DFT results

MgNd (P4/mmm), +1% biaxial strain in the (001) plane by r²SCAN -> density of electronic states g(E) within roughly 0.4 eV on either side of the Fermi level 1.676 states/eV per atom, maximum local spin moment 3.134 μB, total energy per atom referenced to zero strain 12.40 meV/atom, mean in-plane stress σ_∥ (positive = tensile) -0.116 GPa; vs measured: MgNd (Pm-3m): ordered moment 2.56 μB (for Nd, give or take 0.1, at 1.6 K, by neutron diffraction, on a powder)
rhombohedral BiNaTe2 (R-3m) by MACE-MPA-0 (machine-learned potential) -> V/N 33.6 Å3/atom
rhombohedral C5HfSi4 (R3m) by GFN1-xTB (tight binding) -> second-order elastic constant C33 344.2 GPa, second-order elastic constant C44 6.21 GPa
L12 AgCu3 (Pm-3m), (001) in-plane biaxial strain of +2% by TPSS -> V/N 13.0 Å3/atom
tetragonal ceric oxide (P4_2/mnm) by PBE -> V/N 16.1 Å3/atom; vs measured: CeO2 (Fm-3m): volume 13.18 Å³/atom (298 K, diffraction)
trigonal In4O7V2 (P-3m1) by PBE -> theoretical VBM–CBM gap 0.77 eV
hexagonal MoS4W (P-6m2) by PBE+D3(BJ) -> V/N 17.4 Å3/atom
trigonal Ba3Hf2O9Ti (P-3m1) by PBEsol -> formation energy from the elements -3.33 eV/atom
hexagonal N8Si3Ti3 (P-6) by PBEsol -> electron band mass 1.15 m0
FeNbAs2Cl2 (P-6m2), spins alternating (10-10) planes by r²SCAN -> theoretical VBM–CBM gap 0.00 eV
hexagonal Ge3Sn (P6_3mc) by GFN1-xTB (tight binding) -> softest optical mode frequency at q = 0 (negative if unstable) 26.89 cm⁻¹
Pd4Ni3 (R-3m), +3% biaxial strain in the (0001) plane by PBEsol -> cell parameter a 2.746 Å, unit-cell parameter c 43.32 Å, ρ_calc 10.60 g/cm^3, average distance from each atom to its closest neighbor 2.520 Å, distance from nickel to the closest atom in its first coordination shell 2.404 Å, longest Ni bond length in the first coordination shell 2.746 Å
MoS2, sheet by HSE06 -> ionization potential 6.30 eV
La2SbO2 (I4/mmm), on the lattice of La2BiO2 by PBEsol -> average distance from each atom to its closest neighbor 2.617 Å, mean bond length between the Sb site and its 20 nearest neighbours 3.890 Å
cubic O3PbRu (Pm-3m) by SevenNet-0 (machine-learned potential) -> V/N 12.8 Å3/atom
orthorhombic GeSiSn2Te8 (Pmmm) by MACE-MPA-0 (machine-learned potential) (remark: doubtful: it relaxed to a cell whose proportions differ from the given one's by over 8%) -> formation energy from the elements 0.12 eV/atom
GeC (P63/mmc) by rev-vdW-DF2 -> theoretical smallest valence-to-conduction band gap at the same k-point 0.488 eV
rhombohedral AlBi2FeO6 (R3), under uniaxial strain of +1.5% in the [0001] direction by WC (remark: not the ground state) -> V/N 11.9 Å3/atom
HgZnTe2 (P3m1), on the lattice of CdZnTe2 by PBEsol -> average distance from each atom to its closest neighbor 2.681 Å, mean bond length between the Hg site and its 4 nearest neighbours 2.787 Å
tetragonal I6Na2PbSn (P4/mmm), 3 GPa by PET-OMAD-S (machine-learned potential) (remark: without LO-TO splitting) -> highest phonon wavenumber at q = 0 (without LO–TO splitting) 157 cm⁻¹
SnGe2Si3N8 (Pm), -2% uniaxial strain along [100] by PBEsol -> total energy per atom referenced to zero strain 2.827 meV/atom, σ (uniaxial, tension positive) -3.593 GPa
rhombohedral Ag3O3Sb (R3c) by MACE-MPA-0 (machine-learned potential) -> formation energy from the elements -0.63 eV/atom
Al4HfTaC5 (R3m) by PBEsol -> density of electronic states g(E) within roughly 0.4 eV on either side of the Fermi level 0.181 states/eV per atom
SiSn (Cm), -1% biaxial strain in the (100) plane by PBEsol -> density of electronic states g(E) within roughly 0.2 eV on either side of the Fermi level 0.086 states/eV per atom, total energy per atom referenced to zero strain 2.290 meV/atom, mean in-plane stress σ_∥ (positive = tensile) -1.318 GPa